How well do first-principles methods describe Sc2VO5 (I-4)?

Lattice constant a: calculated: r²SCAN 7.775 Å | lab: 7.79 Å (296 K, diffraction)
Lattice constant c: calculated: r²SCAN 14.54 Å | lab: 14.605 Å (296 K, diffraction)